SrHgSn [P63mc], -1% uniaxial strain along [0001] | PET-MAD-S 1.6 (machine-learned potential) | lowest zone-center optical phonon frequency (negative if imaginary): 54.31 1/cm
Y2ScInN4 [Cmmm], -3% uniaxial strain along [010], other dimensions held | r2SCAN meta-GGA | average nearest-neighbor distance ⟨d<sub>NN</sub>⟩: 2.296 Å | shortest bond length from In to its first coordination sphere: 2.374 Å | first-shell In bond distance (max.): 2.429 Å
GaInPd<sub>2</sub> [P4/mmm] | r2SCAN meta-GGA | density ρ: 10.32 g cm⁻³ | average nearest-neighbor distance ⟨d<sub>NN</sub>⟩: 2.696 Å | unit-cell parameter a: 3.095 Å | c-axis length: 6.677 Å | ⟨d⟩ from the Ga site to its 8 NNs: 2.634 Å
GaInSe<sub>2</sub> [P3m1], shear strain of +1.5% between the [11-20] and [0001] directions | PET-OMat-S+D3(BJ) (machine-learned potential) | lowest zone-center optical phonon frequency (negative if imaginary): 18.91 1/cm
SnSe [Fmm2], at 4 GPa | HSE06 hybrid DFT | calculated E<sub>g</sub>: 0.00 eV [experiment: SnSe (orthorhombic distorted rock salt) at ambient pressure: band gap 0.9 eV (300 K, indirect)]
In<sub>2</sub>Ag<sub>2</sub>SeS<sub>3</sub> [C2], +1.5% isotropic strain within the (001) plane | HSE06 hybrid DFT | first-shell S bond distance (max.): 2.603 Å | relative change in the (001) interplanar spacing: -1.801 %
face-centered cubic vanadium metal | DFT (PBEsol) | atomic volume: 13.4 Å3/atom [experiment: V (Im-3m): volume 13.86 Å³/atom (diffraction)]
RhYH<sub>6</sub> [R-3m] | DFT-LDA | atomic volume: 7.7 Å3/atom
wurtzite beryllium selenide, shear strain of +1.5% between the [1-100] and [11-20] directions | GFN1-xTB (tight binding) | energy difference ΔE with respect to the unstrained lattice: 0.832 meV/atom | shearing stress: 1.044 GPa
Al<sub>3</sub>In<sub>3</sub>NP<sub>5</sub> [P3m1], P = 1.5 GPa | HSE06 hybrid DFT | calculated E<sub>g</sub>: 0.34 eV
trigermanium tetranitride (Ge<sub>3</sub>N<sub>4</sub>) [I-43d] | M06-SX | calculated direct gap E<sub>g</sub>,dir: 4.071 eV
AlInMgO<sub>4</sub> [R3m], +2% [0001] uniaxial strain | r2SCAN meta-GGA | average Poisson strain: -0.569 %
V<sub>2</sub>YLaO<sub>8</sub> [I-4m2], P = 3 GPa | DFT (PBEsol) | static dielectric constant κ: 11.8
MgCu<sub>2</sub>SiS<sub>4</sub> [Pc] | r2SCAN meta-GGA | effective mass of electrons: 0.27 m_e
Al<sub>3</sub>As<sub>2</sub>Sb [Imm2] | PET-OMat-S (machine-learned potential) | Voigt–Reuss–Hill shear modulus: 35.60 GPa | aggregate Young's modulus Y (VRH): 89.24 GPa | Poisson's ratio (Voigt–Reuss–Hill average): 0.253 | empirical Vickers hardness estimate: 5.376 GPa | speed of sound (longitudinal, polycrystalline): 5.318 km s⁻¹ | speed of sound (shear waves, polycrystal): 3.057 km s⁻¹
RuNb<sub>2</sub>TiN<sub>2</sub> [Imm2] | SevenNet-0 (machine-learned potential) | Voigt–Reuss–Hill shear modulus: 73.48 GPa | aggregate Young's modulus Y (VRH): 198.5 GPa | Poisson's ratio (Voigt–Reuss–Hill average): 0.350 | speed of sound (longitudinal, polycrystalline): 6.411 km s⁻¹ | speed of sound (shear waves, polycrystal): 3.076 km s⁻¹ | θ<sub>D</sub> from elastic constants: 438.7 K